First-principles data

Compound  Space group  System  Theory  Remark  Result  experiment
yttrium scandate (YScO3)  Ibca, No. 73  Mg replacing Y, 8e (0, 0.25, 0.04), under optimal growth conditions for forming this defect  r2SCAN with HSE06 band edges  further charges may be stable  formation energy at the VBM for charge state +1 1.16 eV; formation energy at the VBM for charge state 0 1.78 eV; formation energy at the VBM for charge state -1 3.02 eV  -
HgCdSeS  R3m, No. 160  Hg vacancy  r2SCAN+rVV10 with HSE06 band edges  further charges may be stable  trap level Et − Ev (2+/0) 0.12 eV; trap depth Ec − Et (2+/0) 0.57 eV; trap level Et − Ev (0/2−) 0.35 eV; trap depth Ec − Et (0/2−) 0.34 eV  -
Zn4Se3S  R3m, No. 160  Se antisite on the Zn site, 3a position with (x, y, z) = (0, 0, 0)  HSE06  further charges may be stable  trap level Et − Ev (2+/+) 0.15 eV; trap depth Ec − Et (2+/+) 2.32 eV; trap level Et − Ev (+/0) 0.49 eV; donor ionization energy (+/0) 1.98 eV; trap level Et − Ev (0/2−) 1.75 eV; trap depth Ec − Et (0/2−) 0.72 eV  -
Pt2Ge3  Pnma, No. 62  (100)-oriented surface, top layer Pt, then Ge, Ge and Pt  r2SCAN  -  WF 4.65 eV  -
InAl3P4  P-43m, No. 215  Al antisite on the In site, at the chemical potential limit most favorable to the defect  r2SCAN with HSE06 band edges  -  formation energy at the VBM for charge state 0 -0.06 eV  -
Zn2Sn2AsP3  C2, No. 5  Zn vacancy  HSE06  -  trap level Et − Ev (2+/+) 0.44 eV; trap depth Ec − Et (2+/+) 0.96 eV  -
ZrFe4P2  P42/mnm, No. 136  Al in dilute solid solution  r2SCAN  it replaces Fe; with a chemical potential of -0.03 eV for the replaced atom  impurity solution energy relative to its pure element 0.14 eV  -
A-type yttrium oxide  P-3m1, No. 164  Cl replacing O, 1a site, fractional coordinates 0, 0, 0, growth limit where the defect forms most readily  r2SCAN with HSE06 band edges  -  formation energy (EF = Eg/2) 0.13 eV  -
As2O5  P212121  interstitial As  HSE06  further charges may be stable  trap level Et − Ev (3+/2+) 2.36 eV; trap depth Ec − Et (3+/2+) 1.41 eV; trap level Et − Ev (2+/+) 2.68 eV; trap depth Ec − Et (2+/+) 1.09 eV; trap level Et − Ev (+/0) 3.70 eV; donor ionization energy (+/0) 0.07 eV  -
Mn3AlC  Pm-3m  (100) surface, ending in MnAl over Mn2C  r2SCAN  -  WF 4.17 eV  -
digallium pentatelluride (Ga2Te5)  Cc, No. 9  -  r2SCAN+rVV10  -  calculated smallest direct gap 1.02 eV  Ga2Te5 (I4/m): smallest direct gap 1.36 eV (film, optical absorption corrected for scattering)
Sr2SnO4  Cmce  interstitial Sn  DD-RSH-CAM  further charges may be stable  trap level Et − Ev (4+/2+) 3.54 eV; trap depth Ec − Et (4+/2+) 2.60 eV; trap level Et − Ev (2+/0) 4.53 eV; trap depth Ec − Et (2+/0) 1.61 eV  -
CaNbO4  P-1, No. 2  (100)-oriented surface, top layer O, then O and Ca  r2SCAN  -  azimuthally averaged tensile surface stress 0.9 N/m  -
YSc5In6  Immm, No. 71  (011)-oriented surface, top layer a half layer of Y, then In  r2SCAN  -  azimuthally averaged tensile surface stress 0.7 N/m  -
half-Heusler LiAlGe  -  Ge antisite on the Al site  HSE06  -  trap level Et − Ev (+/0) 0.40 eV; donor ionization energy (+/0) 0.01 eV  -
quartz (silica)  P3221, No. 154  complex of C replacing Si and Ga replacing Si  HSE06  the host may rearrange around C_Si–Ga_Si(+1)  Eb (positive if bound) for C_Si⁺ + Ga_Si⁰ ⇌ (C_Si–Ga_Si)⁺ 0.89 eV  -
Ag2RuF8  C2/m, No. 12  (100)-oriented surface, top layer F, then Ag  r2SCAN  -  atom-projected moment m of the Ru atoms closest to the surface 1.55 Bohr magnetons  -
NiAs-type titanium monosulfide  -  (10-10)-oriented surface, top layer S, then 2 Ti  r2SCAN  -  outward displacement of the outermost S atoms relative to the slab centre 0.04 Å  -
MnTaTe4  C2/m, No. 12  -  r2SCAN+rVV10  -  density of states at the Fermi level with spin-orbit coupling 0.37 per eV per atom  -
BaCuTe2O7  Ama2, No. 40  -  r2SCAN  -  magnetization M 0.00 μB per atom  -
ScGa3N4  Cm, No. 8  vanadium replacing Sc  r2SCAN with HSE06 band edges  further charges may be stable  ZPL for capture of a valence-band hole (initial charge state +1) 1.84 eV; E_rel (h⁺ capture at q = +1) 0.56 eV; ⟨ħω⟩ (h⁺ capture, initial q = +1) 82 meV; lower bound on the Huang–Rhys factor S for hole capture in charge state +1 6.8; ΔEb (classical, nonradiative hole capture, q = +1) 0.73 eV; peak emission energy Eem for hole capture at charge +1 (if radiative) 1.28 eV  -
Zn2GeSiN4  I-4  Ge on Zn's site, site 2a at 0 0 0  r2SCAN with HSE06 band edges  -  number of unpaired electrons (q = +2) 0.00; number of unpaired electrons (q = +1) 1; number of unpaired electrons (q = 0) 0.00  -
Ca3Ni7B2  R-3m, No. 166  (0001)-oriented surface, top layer a half layer of Ni, then Ca  r2SCAN  -  WF 2.60 eV  -
AgInSeS  I212121, No. 24  S vacancy  HSE06  further charges may be stable  trap level Et − Ev (2+/0) 0.44 eV; trap depth Ec − Et (2+/0) 0.79 eV  -